Calculated properties

With PBE+D3(BJ), we obtain for ordered WS0.5Se1.5 in P3m1 an atomic volume of 19.2 Å³ per atom.

Calculations on AlB2-type CaSi2 in P6/mmm with PBEsol yield an atomic volume of 19.8 Å³ per atom. When CaSi2 (P-3m1) is measured, the volume is 22.25 Å³/atom (diffraction).

With PBEsol, we obtain for Mg2CaAs2 in P-3m1 (+0.8% biaxial strain in the (0001) plane) an atomic volume of 23.2 Å³ per atom. Measurements on unstrained Mg2CaAs2 (P-3m1) find a volume of 23.26 Å³/atom (diffraction).

Calculations on L12 GaPt3 in Pm-3m (-0.75% uniaxial strain along [111]) with PBEsol yield an atomic volume of 14.7 Å³ per atom. In the lab, unstrained GaPt3 (P4/mbm) shows a volume of 14.76 Å³/atom (diffraction).

Calculations on ordered Sc0.75In0.25N in C2/m with SevenNet-0 (machine-learned potential) yield an atomic volume of 11.8 Å³ per atom.

With PET-OMat-S (machine-learned potential), we obtain for MgAl2CGe in P3m1 (+1.2% uniaxial strain along [0001]) an atomic volume of 15.7 Å³ per atom.

Calculations on Mn3Pt in Pm-3m with LDA (remark: not the ground state; doubtful) yield an atomic volume of 11.3 Å³ per atom. As measured, Mn3Pt (Pm-3m) has a volume of 14.08 Å³/atom (diffraction).

Calculations on RuMgO3 in C2/c with MACE-MPA-0 (machine-learned potential) yield an atomic volume of 11.8 Å³ per atom.

With TPSS, we obtain for cubic ZrSrO3 an atomic volume of 14.4 Å³ per atom. Experiment gives ZrSrO3 (Pnma) a volume of 13.79 Å³/atom (diffraction).

Calculations on C40 VSi2 in P6222 with PBEsol yield an atomic volume of 12.5 Å³ per atom. When VSi2 (P6222) is measured, the volume is 12.82 Å³/atom (diffraction).

Calculations on MnZnOS in P3m1 with SevenNet-l3i5 (machine-learned potential) yield an atomic volume of 17.0 Å³ per atom.

Calculations on CoCu9Al2 in P-3m1 (at 2.5 GPa) with MACE-MPA-0 (machine-learned potential) yield an atomic volume of 12.0 Å³ per atom.

Calculations on Ni6MoO12 in R-3 with PBE+U yield an atomic volume of 10.2 Å³ per atom.

Calculations on CaZnO2 in P-6m2 with rigid-ion Morse (force field) yield an atomic volume of 14.4 Å³ per atom.

Calculations on BiIn2Ag2 in P3m1 with PBE yield an atomic volume of 25.5 Å³ per atom.

Calculations on ZrAg5Sn2 in Pmm2 (+2% biaxial strain in the (100) plane) with LDA yield an atomic volume of 18.8 Å³ per atom.

With LDA, we obtain for cubic perovskite RuCaO3 (remark: doubtful) an atomic volume of 11.2 Å³ per atom. When RuCaO3 (Pnma) is measured, the volume is 11.29 Å³/atom (diffraction).

With PET-OMAD-S (machine-learned potential), we obtain for GaIn5As6 in P31m an atomic volume of 27.3 Å³ per atom.

With PBE+U, we obtain for ZrSnSr2O6 in P4/mmm an atomic volume of 14.2 Å³ per atom.

With PET-OMat-S (machine-learned potential), we obtain for CrNb3Ti2N6 in P3m1 (-2% uniaxial strain along [11-20]) an atomic volume of 10.1 Å³ per atom.

Calculations on tetragonal perovskite TiBaO3 (+2% biaxial strain in the (110) plane) with MACE-MPA-0+D3(BJ) (machine-learned potential) yield an atomic volume of 13.4 Å³ per atom. As measured, unstrained TiBaO3 (P4mm) has a volume of 12.86 Å³/atom (diffraction).

Calculations on InGa5P5Sb in P3m1 with GFN1-xTB (tight binding) yield an atomic volume of 23.8 Å³ per atom.

With PET-OMat-S (machine-learned potential), we obtain for WTiCN in P3 (at 5 GPa) an atomic volume of 10.7 Å³ per atom.

With PBE, we obtain for VTiO4 in Cm (-1.2% biaxial strain in the (010) plane) an atomic volume of 11.7 Å³ per atom.

With GFN1-xTB (tight binding), we obtain for wurtzite Si0.5Ge0.5 (+2.4% biaxial strain in the (11-20) plane) an atomic volume of 24.0 Å³ per atom.

With r²SCAN, we obtain for PbSnSSe in R3m an atomic volume of 26.8 Å³ per atom.

With PBE, we obtain for TaNbC2 in P-6 an atomic volume of 12.2 Å³ per atom.

With PBEsol, we obtain for NbTaLi2O6 in R-3 (at 8 GPa) an atomic volume of 10.1 Å³ per atom.

With SCAN, we obtain for Ga2Ca in Fd-3m an atomic volume of 20.3 Å³ per atom.

With PBE, we obtain for Hf2CaSrO6 in Cmmm an atomic volume of 13.6 Å³ per atom.

With PET-OMat-S (machine-learned potential), we obtain for ordered Sn0.125Si0.875 in R3m an atomic volume of 22.1 Å³ per atom.

With MACE-MPA-0 (machine-learned potential), we obtain for CrP in P63/mmc an atomic volume of 12.4 Å³ per atom. Experiment gives CrP (Pnma) a volume of 12.47 Å³/atom (diffraction).